## R-niobium pentoxide in C2/m, monoclinic, -3% strain applied along the [001] axis
PBEsol results
E_strained − E_unstrained: 10.47 meV atom⁻¹
uniaxial stress σ (positive in tension): -8.555 GPa

## alpha-SnSe in Pnma, +1.6% uniaxial strain along [100], other dimensions held
r2SCAN+rVV10 results
lowest zone-center optical phonon frequency (negative if imaginary): 30.30 1/cm

## V2YLaO8 in I-4m2, tetragonal, pressurized to 6 GPa
r²SCAN results
static dielectric constant ε_0: 10.9

## Zn2RuHf3 in P4/mmm, tetragonal
TM results
formation energy: -0.41 eV per atom

## ScYSb in P4/nmm, tetragonal
MACE-MPA-0 (machine-learned potential) results
remark: without LO-TO splitting
highest optical phonon frequency at Γ: 218 1/cm

## Be2LiNaSb2 in P-3m1, trigonal
HSE06 results
calculated smallest direct gap: 2.104 eV

## InSnRbBr5Cl in P1, triclinic
HISS results
Hill-averaged shear modulus G_H: 4.20 GPa
Hill-averaged Young's modulus: 10.90 GPa
Poisson's ratio (Voigt–Reuss–Hill average): 0.297
longitudinal acoustic velocity (polycrystalline average): 1.982 km s⁻¹
polycrystalline shear wave velocity: 1.064 km s⁻¹
Debye temperature Θ_D from the average sound velocity: 105.7 K

## wurtzite cadmium telluride, +1% strain along the [0001] axis, no transverse cell relaxation
sX-LDA results
calculated smallest direct gap: 1.300 eV
E_strained − E_unstrained: 0.460 meV atom⁻¹
uniaxial stress σ (positive in tension): 0.720 GPa
experimental value: CdTe (P63mc): band gap 1.47 eV (film, UV-Vis absorption)

## AlZr3Ti2 in P4/mmm
r2SCAN+SOC results
electronic density of states near the Fermi level (within about 0.2 eV): 1.249 states/eV per atom

## In2RhLi in Fm-3m, cubic
PBEsol results
lowest zone-center optical phonon frequency (negative if imaginary): 141.0 1/cm
electron mean free path λ (300 K): 11.60 nm

## In3Ni3Pd2 in P-62m, hexagonal
SOGGA11 results
electronic density of states near the Fermi level (within about 0.2 eV): 0.601 states/eV per atom

## HgPb3SeTe3 in Amm2, orthorhombic
PBEsol results
lowest zone-center optical phonon frequency (negative if imaginary): 24.24 1/cm

## NiMoHf2 in P4/mmm, tetragonal
LDA results
electronic density of states near the Fermi level (within about 0.2 eV): 0.828 states/eV per atom
⟨v_F⟩: 3.563 10⁵ m/s

## Cd3Mg2S5 in R-3m, rhombohedral, under biaxial strain of +2% in the (10-10) plane, other dimensions fixed
PBEsol results
E_strained − E_unstrained: 8.509 meV atom⁻¹
mean in-plane stress (negative in compression): 3.456 GPa

## Sn2InNi3 in P6/mmm, hexagonal, -3% (0001) biaxial strain
HSE06 results
atomic volume: 16.2 Å³/atom

## Ni2Zr3Hf in P4mm, tetragonal
AM05 results
formation energy: -0.28 eV per atom